WC-type NbN in P-6m2, uniaxial strain ε = +1% along [0001] | DFT-LDA | cell length a 2.914 Å | lattice constant c 2.868 Å | ρ_calc 8.418 g/cm^3 | mean nearest-neighbour (NN) spacing 2.211 Å | minimum first-shell distance around Nb 2.211 Å | maximum first-shell Nb–neighbour separation r_max 2.211 Å [expt.: unstrained NbN (NaCl type, Fm-3m): density = 8.4 g/cm³; unstrained NbN (WC type, P-6m2): a = 2.95, c = 2.772 Å (N-deficient, NbN0.80-NbN0.90)]
NbTi3Si2Ge2 in Pmmm, uniaxial strain ε = +1.5% along [001] | GGA-PBE | average volume per atom 15.8 Å³ per atom
KBaTi2O6 in P4/mmm, (001)-plane biaxial strain: +2.4% | DFT-LDA | average volume per atom 12.4 Å³ per atom
hcp Pt | PET-OMAD-S (machine-learned potential) | average volume per atom 15.1 Å³ per atom [expt.: Pt (Fm-3m): volume = 15.08 Å³/atom (diffraction)]
ZrNbN2 in Imma, uniaxial strain ε = -0.5% along [100] | GGA-PBE | average DOS within approximately ±0.4 eV of the Fermi level 0.389 states/eV per atom
orthorhombic CrVO4 in Cmcm | PET-OMat-S+D3(BJ) (machine-learned potential) (remark: not the ground state) | average volume per atom 11.9 Å³ per atom [expt.: volume = 11.38 Å³/atom (diffraction)]
HfZrTiN3 in P3m1, -1.5% biaxial strain in the (0001) plane | MS2 | computed energy gap 0.00 eV
GeSiC2 in P-6m2, -0.5% uniaxial strain along [0001] | PBE+D3(BJ) | average volume per atom 14.4 Å³ per atom
CdHg4ZnTe6 in Cm | PET-OMat-S (machine-learned potential) | average volume per atom 35.5 Å³ per atom
γ-LiV2O5 | CHGNet 0.3.0 (machine-learned potential) | average volume per atom 12.2 Å³ per atom [expt.: volume = 11.66 Å³/atom (diffraction)]
SnO in Cmc21 | DFT-LDA (remark: doubtful: it includes the strain energy of another functional's geometry) | formation energy per atom -1.38 eV per atom [expt.: SnO (tetragonal, P4/nmm): formation enthalpy = -286.8 kJ/mol (298.15 K)]
NaSb in P4/mmm, lattice parameters set to NaPb values | GGA-PBEsol (remark: without LO-TO splitting) | highest-frequency Γ mode without LO–TO splitting 151 cm-1
Hg6STe5 in P-4m2 | Stillinger-Weber (force field) | G_H 15.36 GPa | Young's modulus (Voigt–Reuss–Hill average) 41.43 GPa | C11 68.18 GPa | C12 30.96 GPa | C13 38.09 GPa | C33 60.57 GPa
CsCl-type ZrRh | r²SCAN | average volume per atom 17.7 Å³ per atom [expt.: volume = 17.89 Å³/atom (diffraction)]
LiZrNbAu in Pmm2 | GGA-PBE | average DOS within approximately ±0.2 eV of the Fermi level 0.861 states/eV per atom
CdMnSe2 in C2/m, (010)-plane biaxial strain: -0.5% | GGA-PBEsol | largest local magnetic moment (spin contribution) 4.131 Bohr magnetons | strain energy 0.374 meV atom⁻¹ | average in-plane stress (tensile positive) -0.469 GPa